Computed values

r2SCAN run on Ni5Ir (Cm) finished: field gradient Vzz (Ir) = -7.42 ×10²¹ V/m², field gradient's asymmetry (Ir) = 0.06, quadrupole coupling size (Ir) = 146 MHz, highest NQR line (Ir) = 73.2 MHz
r²SCAN shifted to the HSE06 gap run on NaFeAs (P4/nmm) finished: refractive index at long wavelengths = 3.22, electronic permittivity = 10.5, refractive index at 589 nm = 4.25, birefringence at long wavelengths = 0.743, birefringence at 589 nm = 1.778, onset of direct absorption at 1 per μm = 1.44 eV
r²SCAN + spin-orbit coupling run on Ni3Pt4Al2 (C2/m) finished: orbital moments (spins along [1 0 −0.97], Al) = -0.002 μB, orbital moments (spins along [0.95 0 1], Al) = -0.002 μB
HSE06 + spin-orbit coupling run on epsilon-InSe (P-6m2), holes finished: highest power factor over relaxation time (900 K) = 22 ×10¹⁰ W/(m K² s)
r²SCAN + spin-orbit coupling run on CaSn2O5 (Cmcm), hole transport finished: highest power factor over relaxation time (600 K) = 23 ×10¹⁰ W/(m K² s), highest power factor over relaxation time (900 K) = 24 ×10¹⁰ W/(m K² s)
r2SCAN run on La2Pt6SiB (I4mm) finished: field gradient's asymmetry (La) = 0.23, highest NQR line (La) = 1.66 MHz
G₀W₀@HSE06 run on CoP2 (P21/c), r2SCAN-optimized structure finished: calculated least direct gap = 0.87 eV; vs observed: band gap 0.34 eV (powder, temperature dependence of resistivity)
HSE06 + spin-orbit coupling run on BaYAgSe2S (Cmcm) finished: undoped conductivity over relaxation time (900 K) = 9.6e-06 ×10¹⁸ per Ω m s
r²SCAN+rVV10 run on Ra2HgO2Br2 (C2/m) finished: field gradient Vzz (Hg) = -71.4 ×10²¹ V/m², field gradient's asymmetry (Hg) = 0.07, quadrupole coupling size (Hg) = 669 MHz, highest NQR line (Hg) = 335 MHz
r2SCAN run on Fe2Rh2Pt5 (Fmmm) finished: field gradient's asymmetry (Fe) = 0.09, field gradient's asymmetry (Rh) = 0.14
r²SCAN + spin-orbit coupling run on In2P2O7 (P21/c), hole transport (remark: The holes are so heavy that they may hop rather than move in bands, which the calculation assumes) finished: highest power factor over relaxation time (900 K) = 13 ×10¹⁰ W/(m K² s)
r²SCAN+rVV10 run on CsHgN (C2/m) finished: states at Fermi level with spin-orbit coupling = 0.65 per eV per atom
r²SCAN with HSE06 band edges run on Sn3GeO8 (Immm), N substitutional on O, 4h position, fractional coordinates 0, 0.2, 0.5 finished: transition level above valence band (+3/+2) = 0.45 eV
r²SCAN+rVV10 shifted to the HSE06 gap run on C7H9N3O4 (P-1) finished: Abbe number = 6.6
r2SCAN run on La5RuPt2 (C2/m) finished: field gradient Vzz (Pt) = -2.21 ×10²¹ V/m², field gradient's asymmetry (Pt) = 0.91
r2SCAN run on La2CoPtGe4 (Amm2) finished: field gradient's asymmetry (Co) = 0.15, field gradient Vzz (Pt) = -7.01 ×10²¹ V/m², field gradient's asymmetry (Pt) = 0.75
r²SCAN + spin-orbit coupling run on FeCo2Ni3 (P21/m) finished: orbital moments (spins along [−0.82 0 1], Fe) = 0.066 μB, orbital moments (spins along b, Fe) = 0.053 μB
r²SCAN+rVV10 run on GaSb(100)/ZnSnAs2(100) heterointerface, lattice match 3 (remark: not checked against measurements) finished: valence offset (film less substrate) = 0.40 eV, conduction offset (film less substrate) = 0.42 eV
r²SCAN with HSE06 band edges run on Sr2GeO4 (P21/c), As substitutional on Ge, defect formation energy minimized over growth conditions finished: formation energy with Fermi level at valence band top (charge 0) = 1.34 eV
r²SCAN + spin-orbit coupling run on BaNiRh2 (R3m) finished: magnetic anisotropy constant = -1.67 MJ/m³, magnetic anisotropy energy = -0.31 meV per magnetic atom
r²SCAN+rVV10 run on Ag2HgSnSe3S (Cm) finished: field gradient Vzz (Hg) = 14.5 ×10²¹ V/m², field gradient's asymmetry (Hg) = 0.39, quadrupole coupling size (Hg) = 136 MHz, highest NQR line (Hg) = 69.5 MHz
HSE06 run on arsenopyrite-type RuSbTe (P21/c), F substitutional on Te finished: transition level above valence band (+1/0) = 0.24 eV, transition level below conduction band (+1/0) = 0.82 eV, transition level above valence band (0/-1) = 0.29 eV, transition level below conduction band (0/-1) = 0.77 eV
r2SCAN run on Mg4AuBi (P4/mmm) finished: field gradient Vzz (Au) = -15.5 ×10²¹ V/m², field gradient's asymmetry (Au) = 0.00
r²SCAN + spin-orbit coupling run on MnSe2 (R-3m) finished: magnetic anisotropy constant = 1.08 MJ/m³, magnetic anisotropy energy = 0.43 meV per magnetic atom, magnetic anisotropy field = 5.0 T, magnetic hardness parameter = 2.14, bound on the energy product = 59 kJ/m³
r2SCAN run on HfPt2Au (Pmmn) finished: field gradient Vzz (Au) = 18.6 ×10²¹ V/m², field gradient's asymmetry (Au) = 0.20, quadrupole coupling size (Au) = 246 MHz, highest NQR line (Au) = 124 MHz
r2SCAN run on Y2IrSi2 (P4/mbm) finished: field gradient's asymmetry (Y) = 0.76, field gradient Vzz (Ir) = 5.55 ×10²¹ V/m², field gradient's asymmetry (Ir) = 0.00, quadrupole coupling size (Ir) = 110 MHz, highest NQR line (Ir) = 54.8 MHz
r2SCAN run on Na2Si2O5 (Pbcn), at a temperature of 300 K finished: four phonon percent of heat carrying phonons scattering = 10, tunnelling percent of conductivity = 16
r2SCAN run on BaCaAuSi3 (Fmmm), 197Au Mössbauer effect finished: quadrupole splitting (Au) = 4.34 mm/s, field gradient Vzz (Au) = 40.9 ×10²¹ V/m², field gradient's asymmetry (Au) = 0.08
r²SCAN + spin-orbit coupling run on ZrCo2Ge2 (I4/mmm) finished: orbital moments (spins along [110], Co) = 0.046 μB, orbital moments (spins along c, Co) = 0.044 μB
r2SCAN run on Ni7RhPt2 (P-1) finished: field gradient Vzz (Rh) = -1.50 ×10²¹ V/m², field gradient's asymmetry (Rh) = 0.72, field gradient Vzz (Pt) = 1.02 ×10²¹ V/m², field gradient's asymmetry (Pt) = 0.56
r2SCAN run on Ba3LaO4 (Pmn21) finished: formation energy = -2.80 eV per atom
r²SCAN + spin-orbit coupling run on Co4PtAl5 (P4/mmm) finished: orbital moments (spins along b, Pt) = 0.014 μB, orbital moments (spins along a, Pt) = 0.026 μB